W3S4Se2 (Cm, no. 8) was studied in PBE+D3(BJ), where its energy of formation equals -0.82 eV per atom.
CaZn4Cu (Cmmm, no. 65) was studied in MACE-MPA-0 (machine-learned potential), where its energy of formation equals -0.23 eV per atom.
Within DFT (LDA), a sheet of GaNbS2Se2 (Pm) (1 layer) (remark: doubtful: it includes the strain energy of another functional's geometry) is found to have an energy of formation of -0.61 eV per atom.
An isolated sheet of In3Se2S (Cm, no. 8) (layer number N = 1) was studied in PBE+D3 (remark: doubtful: it includes the strain energy of another functional's geometry), where its energy of formation equals -0.49 eV per atom.
Experimentally, TiSi2 (Fddd) has a formation enthalpy of -0.554 eV/atom (mass spectrometry). Within SevenNet-l3i5 (machine-learned potential), C49 TiSi2 (Cmcm) is found to have an energy of formation of -0.58 eV per atom.
SnPb3Si4C5Ge3 (Pm, no. 6) was studied in MACE-MPA-0 (machine-learned potential), where its energy of formation equals 0.58 eV per atom.
Within r2SCAN+rVV10, ZrSeS2 (Pm) (remark: doubtful: it includes the strain energy of another functional's geometry) is found to have an energy of formation of -1.41 eV per atom.
Within DFT-PBEsol, SrNi2Ge2 (I4/mmm) is found to have an energy of formation of -0.55 eV per atom.